First-principles data

rhombohedral MgCdSe$_{2}$ (11$\bar{2}$0) surface [R3m], 4.3 Å thick film / WC / calculated smallest direct gap 2.447 eV
monoclinic Ga$_{5}$P$_{4}$As [Cm] / HSE06@PBE / calculated band gap 1.90 eV [measured: Ga5P4As (alloy, F-43m): band gap 2.2 eV (300 K)]
IrNiCuAl3 [P4mm] / DFT (PBE) / energy of formation -0.61 eV per atom
monoclinic OsRuAl$_{4}$ (100) surface [C2/m], 12.5 Å thick film / WC (remark: doubtful: it includes the strain energy of another functional's geometry) / surface energy 1.92 J/m²
tetragonal Zr$_{2}$Au [I4/mmm], Pt dopant on an Au site, substitution level 1/9 / DFT (r2SCAN) (remark: doubtful: it includes the strain energy of another functional's geometry) / substitution energy -0.88 eV
rock-salt MgSe [Fm$\bar{3}$m], As dopant on a Se site, substitution level 1/16 / PET-MAD-S 1.6 (machine-learned potential) / substitution energy 2.59 eV
trigonal Cd$_{2}$STe (11$\bar{2}$0) surface [P3m1], 4.3 Å thick film / DFT (PBEsol) / electron affinity 3.43 eV
monoclinic Al$_{5}$B$_{2}$P$_{7}$ [Cm], neutral P vacancy (next to 2 B), supercell of 28 atoms / DFT (PBEsol) (remark: doubtful: it relaxed to a cell whose proportions differ from the given one's by over 8%) / net spin moment of the cell 0.372 μB / largest spin moment on one atom 0.043 μB
trigonal GaAlP$_{2}$ (11$\bar{2}$0) surface [P3m1], 7.8 Å thick film / MS2 (remark: doubtful: it includes the strain energy of another functional's geometry) / surface energy 0.86 J/m²
beta-Sn / WC / density of states within about 0.2 eV of the Fermi level 0.453 states/eV per atom / mean Fermi velocity 13.14 10⁵ m/s
cubic Al$_{3}$InN$_{4}$ [P$\bar{4}$3m], Cd dopant on an In site, substitution level 1/4 / DFT (PBEsol) (remark: doubtful: it includes the strain energy of another functional's geometry) / substitution energy 2.54 eV
monoclinic HfTaSe$_{3}$Te [Pm] / PBE+D3(BJ) / energy of formation -0.91 eV per atom
cubic MgZn$_{3}$O$_{4}$ [Pm$\bar{3}$m] / DFT (r2SCAN) / density 6.135 g/cm³ / mean distance to the nearest neighbour 2.127 Å / lattice constant a 4.254 Å / mean distance from Zn to its 6 nearest neighbours 2.127 Å / mean distance from Mg to its 6 nearest neighbours 2.127 Å
cubic Si$_{4}$GeC$_{3}$ [P$\bar{4}$3m] / RPBE / density of states within about 0.4 eV of the Fermi level 0.116 states/eV per atom
cubic Na$_{8}$SeS$_{3}$ [Pm$\bar{3}$m] / WC / mean electron mass 0.27 electron masses
GaAlN2 [P3m1], neutral N-on-Al antisite, 36-atom cell / HSE06@PBE / calculated widest gap near the Fermi level 2.114 eV
rhombohedral LaBiO$_{3}$ [R3c], Ge dopant on a Bi site, substitution level 1/6 / DFT (PBE) / net spin moment of the cell 1 μB / largest spin moment on one atom 0.350 μB
orthorhombic TiIrSi$_{2}$ (010) surface [Pmc2$_{1}$], 9.3 Å thick film / DFT (PBE) (remark: doubtful: the k-mesh, or the interpolation on it, may be too coarse) / density of states within about 0.2 eV of the Fermi level 0.693 states/eV per atom
trigonal SnGe$_{3}$ [P3m1], Bi dopant on a Ge site (next to 1 Ge and 3 Sn), substitution level 1/27 / PET-MAD-S 1.6 (machine-learned potential) / substitution energy 0.84 eV
ZrO2, (010) film, about 8 Å thick / HSE06@PBE / calculated band gap 3.57 eV
orthorhombic HfSnGe$_{2}$O$_{8}$ [Cmm2], neutral O vacancy (site 2 of 4), supercell of 24 atoms / PW91 / calculated widest gap near the Fermi level 1.125 eV / calculated gap between filled and empty levels 1.125 eV
L1₀-ordered AuAg (101) surface, 7.2 Å thick film / PW91 / density of states within about 0.2 eV of the Fermi level 0.331 states/eV per atom
Sn2Ge2H, sheet, with Br for the outermost H / DFT (PBE) / mean distance to the nearest neighbour 2.548 Å / height between the outermost atoms 16.49 Å / distance from a replaced site to the nearest atom of the rest of the film 2.505 Å
monoclinic ZnN$_{2}$H$_{4}$Se [P2$_{1}$], neutral antisite N on the Se sublattice, 32-atom cell, μ$_{i}$ = μ$_{i}$(pure element) / DFT (PBEsol) / defect formation energy 3.49 eV